Computed values

crystal & symmetry & case & expt. & functional & volume [Å³/atom] \\
\hline
TaAlSr$_2$O$_6$ & P4/mmm, #123 & (001) plane strained biaxially by +1% & - & DFT (r2SCAN) & 12 \\
AlInCu$_2$Pt$_2$ & P-6m2, #187 & - & - & DFT-PBE & 15 \\
AlSb & - & - & volume = 28.86 Å³/atom (diffraction) & PET-MAD-S 1.6 (machine-learned potential) & 30 \\
ferroelectric NbLiO$_3$ & R3c, #161 & - & volume = 10.62 Å³/atom (293 K, diffraction) & WC & 11 \\
BiPb$_2$PS$_6$ & C2/m, #12 & - & - & RPBE & 25 \\
Nb$_3$SnPb$_2$O$_9$ & P-3m1, #164 & - & - & SevenNet-0 (machine-learned potential) & 14 \\
MnBN$_2$ & P-3m1, #164 & at 8 GPa & - & rev-vdW-DF2 & 9 \\
ordered Rb0.5K0.5Au & Fm-3m & - & - & MACE-MPA-0 (machine-learned potential) & 35 \\
C15 Zn$_2$Hf & Fd-3m, #227 & - & volume = 16.34 Å³/atom (diffraction) & DFT (r2SCAN) & 16 \\
GaAl5P3As3 & P3m1 & -1% biaxial strain in the (0001) plane & - & PET-OMat-S (machine-learned potential) & 22 \\
WZrN$_2$ & P-6, #174 & (10-10) plane strained biaxially by -1% & - & DFT-PBE & 12 \\
SnIn$_3$Au$_2$Pd$_2$ & Amm2, #38 & - & - & DFT-PBEsol & 19 \\